At the r2SCAN+U level, KO₉Si₂V₃ in P6₃/mmc, #194 shows a bulk modulus of 117 GPa. According to perturbation theory (r2SCAN), α-GeTe (temperature: 300, bands: hse06, carriers: electrons, doping: 19) has an electronic permittivity, as AMSET was given it of 36.9. According to Boltzmann equation in r2SCAN, Al₂NNiZr₃ in Fd-3m, #227 (temperature: 300) (remark: without scattering by electrons; metallic, and in good metals electrons carry most of the heat; the lattice part leaves out scattering by electrons, so may be too high) has a mean lattice thermal conductivity at 300 K by the Boltzmann equation in r2SCAN of 11.42 W/(m K), a lattice thermal conductivity in its worst direction at 300 K by the Boltzmann equation in r2SCAN of 11.42 W/(m K) and a ratio of the best direction's lattice thermal conductivity to the worst's at 300 K by the Boltzmann equation in r2SCAN of 1.00. According to r2SCAN+rVV10, Ag₂Cd₃I₁₈Mg₅ in P321, #150 has a bulk modulus of 19 GPa. At the r2SCAN level, CaNd₃Sc₄Te₈ in P-3m1, #164 shows a redness a* less yellowness b* of 12. According to a calculation of effective masses (r2SCAN on HSE06's structure, without spin-orbit coupling), Zn2GaPN4 in Pmn21 has a density-of-states mass of the electrons of 0.30 mₑ, a density-of-states mass of the holes of 1.76 mₑ, a mean hole mass of 1.22 mₑ, an electrons' least distance to the next band, among the states near their edge of 1.75 eV, an electron mass in the lightest direction of 0.28 mₑ and an electron mass in the heaviest direction of 0.32 mₑ. At the HSE06 level, AlBe₂CuTe₄ in I-4, #82 (temperature: 300) shows a lattice thermal conductivity in its best direction at 300 K by the Boltzmann equation in HSE06 of 18.07 W/(m K), a mean lattice thermal conductivity with one isotope of each element at 300 K by the Boltzmann equation in HSE06 of 18.54 W/(m K), a share of the heat-carrying phonons' scattering that is by four-phonon collisions at 300 K by the Boltzmann equation in HSE06 of 9.8 %, a free path beyond which half of the heat is carried at 300 K by the Boltzmann equation in HSE06 of 240.2 nm, a lattice thermal conductivity along a at 300 K by the Boltzmann equation in HSE06 of 18.07 W/(m K) and a lattice thermal conductivity along b at 300 K by the Boltzmann equation in HSE06 of 18.07 W/(m K). At the HSE06 level, rock-salt CaTe shows a calculated band gap of 2.34 eV. In experiments on it, the optical gap is 4.1 eV. At the r2SCAN level, HgLi₂O₄Si in I-42m, #121 shows a shear modulus of 43 GPa and a Young's modulus of 112 GPa. At the r2SCAN+rVV10 level, GeInTe(0001) in R-3m, #166 shows an ionization energy of 5.35 eV. At the r2SCAN level, Al₂MgP₄Si in Pmn2₁, #31 shows a volume of 20.8 Å³/atom. At the fully quasi-harmonic phonons in HSE06 (with r2SCAN's k-mesh correction) level, B2 NiAl in Pm-3m shows a mean linear thermal expansion at 300 K in the full quasi-harmonic approximation by HSE06 of 13.1 10⁻⁶/K. As measured, it has a linear thermal expansion coefficient of 13.5 10⁻⁶/K (polycrystal, 293 to 473 K, push-rod dilatometry).